DFT results

According to DFT-r2SCAN, clinopyroxene zinc metasilicate has a bulk modulus B0 of 87 GPa. Experiment gives it a bulk modulus of 75 GPa (clinopyroxene HT-C2/c). According to DFT-r2SCAN, Cs1 Fe1 H7 Mg1 (C2) has a bulk modulus B0 of 32 GPa. According to r2SCAN+U, CuNi2O3 (C2/c) has a bulk modulus B0 of 194 GPa. According to DFT-PBEsol, N2 Sc1 V1 (Fd3̄m) has a bulk modulus B0 of 265 GPa. At the DFT-r2SCAN level, YMgRh2IrZn (Cm) shows a bulk modulus B0 of 153 GPa. At the DFT-r2SCAN level, Fe6 O12 Te1 (R3̄) shows a bulk modulus B0 of 201 GPa. According to DFT-r2SCAN, As1 C1 Cr1 Sc1 (P6₃mc) has a bulk modulus B0 of 131 GPa. According to r2SCAN+U, Mg5Ni2O8 (I4/mmm) has a bulk modulus B0 of 151 GPa. According to r2SCAN+U, rutile cobalt(II) fluoride has a bulk modulus B0 of 115 GPa. Measurements on it find a bulk modulus of 108.7 GPa. At the r2SCAN+U level, Cl4 Ni1 Pd1 (P2/m) shows a bulk modulus B0 of 19 GPa. At the r2SCAN+rVV10 level, TeSeO4 (P21) shows a bulk modulus B0 of 34 GPa. According to DFT-r2SCAN, Pt1 S2 Zn1 (P4₂/mmc) has a bulk modulus B0 of 104 GPa. At the r2SCAN+U level, Fe10 O30 V9 (P1) shows a bulk modulus B0 of 188 GPa. At the DFT-r2SCAN level, AlB2-type uranium diboride shows a bulk modulus B0 of 205 GPa. As measured, it has a bulk modulus of 216 GPa. At the DFT-r2SCAN level, Pd3 S8 (R3̄) shows a bulk modulus B0 of 76 GPa. According to r2SCAN+rVV10, BiInTe3 (R-3m) has a bulk modulus B0 of 32 GPa. At the r2SCAN+U level, F2 Li1 O2 V2 (I4₁md) shows a bulk modulus B0 of 81 GPa. At the DFT-r2SCAN level, Co1 La11 Ni1 Sb10 Te1 (P1) shows a bulk modulus B0 of 59 GPa. According to DFT-r2SCAN, YBeSiBO6 (P-1) has a bulk modulus B0 of 155 GPa. At the DFT-r2SCAN level, N1 Ti8 (Fm3̄m) shows a bulk modulus B0 of 120 GPa. At the r2SCAN+U level, WO2 (P21/c) shows a bulk modulus B0 of 150 GPa. According to DFT-r2SCAN, HfNb2C3 (P63mc) (no spin) has a bulk modulus B0 of 289 GPa. According to DFT-r2SCAN, orthorhombic dicalcium silicide has a bulk modulus B0 of 39 GPa. At the DFT-r2SCAN level, Ir1 Mn2 Pt1 (P4/mmm) shows a bulk modulus B0 of 193 GPa.